First-principles data

Formula  Space group  System  Functional  Result  experiment
K  Im-3m  -  r2SCAN meta-GGA  DOS within ~0.2 eV of E_F 0.703 states/eV per atom; avg. Fermi velocity v_F 8.987 10⁵ m/s; Drude plasma energy ħω_p averaged over directions 4.244 eV; (ρλ)_avg over directions 22.91 10⁻¹⁶ Ω m²  plasma energy 3.72 eV (bcc, optical)
Nowotny–Juza lithium zinc arsenide  -  -  DFT-LDA  calculated minimum direct energy gap 0.773 eV  band gap 1.51 eV (300 K, optical absorption edge)
δ-tungsten monocarbide  -  +2.4% strain along the [0001] axis, no transverse cell relaxation  MACE-MPA-0 (machine-learned potential)  strain-induced change in total energy 17.17 meV/atom; σ (uniaxial, tension positive) 22.25 GPa  -
magnesium carbodiimide (MgCN2)  R-3m  +1.2% biaxial strain parallel to (0001)  DFT (PBE)  calculated electronic band gap 3.68 eV  -
Sr2ZnAs2  I4/mmm  -  rev-vdW-DF2  mean atomic volume 32.1 Å^3/atom  -
zinc-blende AlP  F-43m  -1.5% biaxial strain in the (001) plane  LDA (VWN)  calculated electronic band gap 1.33 eV  unstrained AlP (F-43m): band gap 2.45 eV (300 K)
H2CdO2  P-3m1  -  PBE+D3(BJ)  elastic stiffness constant C13 22.61 GPa; elastic stiffness constant C33 54.43 GPa; elastic stiffness constant C44 17.52 GPa; polycrystalline Poisson's ratio ν (Hill average) 0.291  -
cubic BaSnO3  Pm-3m  -  DFT (PBEsol)  mean atomic volume 14.1 Å^3/atom  volume 13.87 Å³/atom (diffraction)
2H-carborundum  P63mc  wurtzite starting geometry  PET-OMAD-S (machine-learned potential)  lattice thermal conductivity at 300 K, averaged over x, y and z 476.0 W/m-K; lattice thermal conductivity perpendicular to the c axis at 300 K 506.8 W/m-K; c-axis lattice thermal conductivity at 300 K 414.5 W/m-K; κ_l,avg (300 K, no isotope scattering) 536.8 W/m-K  SiC (6H, P63mc): thermal conductivity 490 W/(m K) (single crystal, in the basal plane, 300 K, n-type, N impurity 1e17 per cm3, longitudinal heat flow), thermal conductivity 273 W/(m K) (single crystal, along c, 300 K, semi-insulating); SiC (phase not stated): thermal conductivity 4.9 W/(cm K), or 490 W/(m K) (approximate)
ScAlN2  P3m1  +2.4% biaxial strain parallel to (0001)  DFT (PBEsol)  mean atomic volume 12.3 Å^3/atom  -
CsAu  Pm-3m  -  PBEsol+D3(BJ)  mean atomic volume 33.0 Å^3/atom  volume 38.60 Å³/atom (293 K, diffraction)
B2 nickel monoaluminide  -  -  SevenNet-0 (machine-learned potential)  mean atomic volume 12.0 Å^3/atom  volume 11.96 Å³/atom (diffraction)
Li  Im-3m  -  rev-vdW-DF2  DOS within ~0.2 eV of E_F 0.481 states/eV per atom; avg. Fermi velocity v_F 8.373 10⁵ m/s; Drude plasma energy ħω_p averaged over directions 6.693 eV; (ρλ)_avg over directions 9.483 10⁻¹⁶ Ω m²  plasma energy 6.4 eV (Drude fit to optical data)
otavite (CdCO3)  R-3c  -  MS2  directionally averaged hole effective mass (harmonic mean) 1.669 m₀  -
elemental gallium-I  -  -  PET-OMAD-S (machine-learned potential)  mean atomic volume 19.1 Å^3/atom  volume 19.47 Å³/atom (diffraction)
TiWIrAl  F-43m  -  optB88-vdW  formation energy per atom -0.35 eV per atom  -
titanium(II) bromide (TiBr2)  Fm-3m  -  r2SCAN+rVV10  largest atomic spin magnetic moment 1.718 μB  -
O3-NaRhO2  -  +3% biaxial strain parallel to (11-20)  HSE06@PBE  calculated minimum direct energy gap 3.072 eV  unstrained NaRhO2 (R-3m): band gap 1.8 eV (298 K, UV-vis diffuse reflectance)
VFe2Ga  Fm-3m  -  DFT (PBEsol)  mean atomic volume 11.2 Å^3/atom  -
zinc-blende ZnSe  F-43m  -1% biaxial strain in the (001) plane  DFT (PBEsol)  calculated electronic band gap 1.24 eV  unstrained ZnSe (F-43m): band gap 2.7 eV (bulk)
TiRhAl2  P3m1  fixed TiAgAl2 cell  DFT (PBEsol)  resistivity–mean free path product in the basal plane 9.241 10⁻¹⁶ Ω m²; (ρλ)_c 12.05 10⁻¹⁶ Ω m²  -
AuIn2  Fm-3m  at a pressure of 2 GPa  WC  mean atomic volume 23.1 Å^3/atom  AuIn2 (Fm-3m) at ambient pressure: volume 22.91 Å³/atom (diffraction)
HfNbC2  P-3m1  fixed TaNbC2 cell  DFT (PBEsol)  e-ph resistivity at 300 K (I ∥ ab) 43.88 μΩ-cm; phonon contribution to the c-axis resistivity at 300 K 46.80 μΩ-cm; electron-phonon coupling strength λ 0.977; electronic mean free path at T = 300 K 3.226 nm  -
CdF2  P42/mnm  -  PET-OMat-S (machine-learned potential)  mean atomic volume 16.1 Å^3/atom  CdF2 (Fm-3m): volume 13.03 Å³/atom (diffraction)
InBP2  R3m  -  DFT (PBEsol)  DOS within ~0.2 eV of E_F 0.100 states/eV per atom; arithmetic mean of the Voigt and Reuss shear moduli 42.70 GPa; Young's modulus (Voigt–Reuss–Hill average) 110.0 GPa; elastic stiffness constant C11 119.8 GPa; elastic stiffness constant C12 48.21 GPa; elastic stiffness constant C13 60.47 GPa  -
B1 caesium chloride  -  -  r2SCAN meta-GGA  mean atomic volume 42.9 Å^3/atom  volume 43.24 Å³/atom (diffraction)
zinc silicon nitride (ZnSiN2)  P3m1  +1% biaxial strain parallel to (0001)  mBJ  directionally averaged hole effective mass (harmonic mean) 0.855 m₀  -
zinc-blende boron nitride  -  (110) biaxial strain, ε_∥ = -3%, ε_⊥ = 0  GLLB-SC  directionally averaged hole effective mass (harmonic mean) 0.532 m₀  -
molybdenum (Mo)  Im-3m  -  DFT (PBE)  DOS within ~0.4 eV of E_F 0.667 states/eV per atom  -
B3 zinc(II) oxide  -  +2.4% strain along the [110] axis, no transverse cell relaxation  DFT (PBEsol)  electron effective mass 0.11 m₀  unstrained ZnO (wurtzite, P63mc): electron mass 0.28 m_e (isotropic)
Be  P63/mmc  at 2.5 GPa  r2SCAN meta-GGA  DOS within ~0.2 eV of E_F 0.055 states/eV per atom; Drude plasma energy ħω_p averaged over directions 5.935 eV; intraband plasma energy for polarisation parallel to the basal plane 6.383 eV; Drude plasma energy ħω_p along the c axis 4.919 eV; (ρλ)_avg over directions 19.00 10⁻¹⁶ Ω m²; resistivity–mean free path product in the basal plane 16.80 10⁻¹⁶ Ω m²  -
BaSr3O4  Pm-3m  -  rigid-ion Morse (force field)  mean atomic volume 18.0 Å^3/atom  -